Calculated properties

With r2SCAN+rVV10, we obtain for CuAl2SbO6 (#193) a net magnetization of 0.00 μB/atom.

Calculations on BaYCuFeO5 (#139) with r2SCAN+U yield a ρ of 6.14 g cm⁻³ and an E_compound − E_competing phases of 7 meV per atom.

Calculations on Cu3Nb2N3S (P1) (no spin) with r2SCAN+rVV10 yield a formation energy of -0.61 eV atom⁻¹.

Calculations on Sr3V2MoGe3 (#51) with r²SCAN yield a formation energy of -0.48 eV atom⁻¹.

Calculations on Y2PtSe4 (#12) with r2SCAN+rVV10 yield a cell volume per atom of 23.7 Å³ per atom.

With r2SCAN+rVV10, we obtain for VOSe (#11) a formation energy of -1.55 eV atom⁻¹.

With r2SCAN+DMFT at 600 K with a fixed double counting, paramagnetic, we obtain for Co4RhPt3 (#123) (double counting: fixed, bands: r2scan, kelvin: 600) a paramagnetic DMFT band gap of 0.0 eV.

With r²SCAN, we obtain for Lu3CuO5 (#11) a ρ of 8.64 g cm⁻³, an E_compound − E_competing phases of 104 meV per atom and a cohesive energy Ec of 6.65 eV atom⁻¹.

In the lab, SbSI (Pnma) shows a volume of 29.49 Å³/atom (diffraction). With optB86b-vdW, we obtain for SbSI (#156) a cell volume per atom of 30.8 Å³ per atom.

Calculations on Ni8Sn (#139) with r²SCAN yield a ρ of 9.47 g cm⁻³, an E_compound − E_competing phases of 54 meV per atom, a cohesive energy Ec of 4.50 eV atom⁻¹ and an electronic DOS g(EF) of 1.03 per eV per atom.

Calculations on Lu2CuFeO5 (#160) with r2SCAN+U yield a cell volume per atom of 13.2 Å³ per atom.

Calculations on Ta2Ru3 (#62) with revTPSS yield a ρ of 14.56 g cm⁻³ and an electronic DOS g(EF) of 0.42 per eV per atom.

With r²SCAN, we obtain for Ba2SnMo2N4 (P1) a ρ of 5.65 g cm⁻³, an E_compound − E_competing phases of 112 meV per atom, a cohesive energy Ec of 4.91 eV atom⁻¹ and an electronic DOS g(EF) of 0.37 per eV per atom.

Calculations on SmAgUO5 (#9) with r²SCAN yield a ρ of 7.60 g cm⁻³ and an E_compound − E_competing phases of 53 meV per atom.

Calculations on ZnSn3Sb2 (#119) with r2SCAN+rVV10 yield a cell volume per atom of 32.3 Å³ per atom.

With r²SCAN, we obtain for Mg17Ni8Al8SiO17 (P4/mmm) a net magnetization of 0.00 μB/atom.

Calculations on K2PrCl5(100) (#62) with r2SCAN+rVV10 yield a surface energy γ of 0.32 J m-2.

With r²SCAN, we obtain for CaTiC (#147) a ρ of 2.87 g cm⁻³, an E_compound − E_competing phases of 195 meV per atom, a cohesive energy Ec of 5.25 eV atom⁻¹ and an electronic DOS g(EF) of 0.40 per eV per atom.

With r²SCAN, we obtain for the (103) surface of YFeC (P42/mmc) a work function of 3.30 eV.

Calculations on MgVCoPd5 (#123) with r²SCAN yield a ρ of 9.60 g cm⁻³, an E_compound − E_competing phases of 42 meV per atom, a cohesive energy Ec of 4.28 eV atom⁻¹ and an electronic DOS g(EF) of 0.69 per eV per atom.

Calculations on HfZrPt2GeSi (#11) with r2SCAN+D4 yield a bulk elastic modulus of 195 GPa.

With r2SCAN+U, we obtain for Ti3SiO6 (P4/nmm) a maximum local moment m_max of 1.16 Bohr magnetons, a μ_0M_s of 0.00 T and an energy advantage of parallel spin alignment over the best alternative arrangement of -35 meV per magnetic atom.

Calculations on Fe3NbO6 (#9) with r²SCAN yield a maximum local moment m_max of 3.58 Bohr magnetons, a μ_0M_s of 0.00 T and an energy advantage of parallel spin alignment over the best alternative arrangement of -34 meV per magnetic atom.

With r²SCAN, we obtain for Ba2Ti2O5 (P4/mmm) a ρ of 5.78 g cm⁻³, an E_compound − E_competing phases of 49 meV per atom, a cohesive energy Ec of 6.21 eV atom⁻¹ and an electronic DOS g(EF) of 0.19 per eV per atom.

With r²SCAN, we obtain for Li5Fe4Co2As6 (#25) a maximum local moment m_max of 3.01 Bohr magnetons and a μ_0M_s of 0.00 T.

With HSE06, we obtain for Nb2MoO6 (Pna21) a computed energy gap of 1.38 eV.

With the learned potential PET-MAD, at its own relaxed structure and not DFT's, we obtain for WSe (#166) a V0 (MLIP-relaxed structure) of 19.81 Å³ per atom, an E_f (MLIP energies, MLIP-relaxed geometries) of -0.045 eV atom⁻¹ and a formation energy with respect to competing phases, with relaxations and energies from the same ML interatomic potential of 422 meV per atom.

Calculations on U5Co3Ni(11-20) (#156) with r²SCAN yield a work function of 3.65 eV.

Calculations on BaCaZr2O6 (#44) with r²SCAN yield a ρ of 5.42 g cm⁻³, an E_compound − E_competing phases of 44 meV per atom and a cohesive energy Ec of 6.81 eV atom⁻¹.

Calculations on NiZn2Al (P63/mmc) with r²SCAN yield a net magnetization of 0.00 μB/atom.

Calculations on ErH2(BH4) (#50) with HSE06+D3 yield a formation energy of -0.42 eV atom⁻¹.

With r2SCAN+rVV10, we obtain for ZnSnO (#6) a formation energy of -0.94 eV atom⁻¹.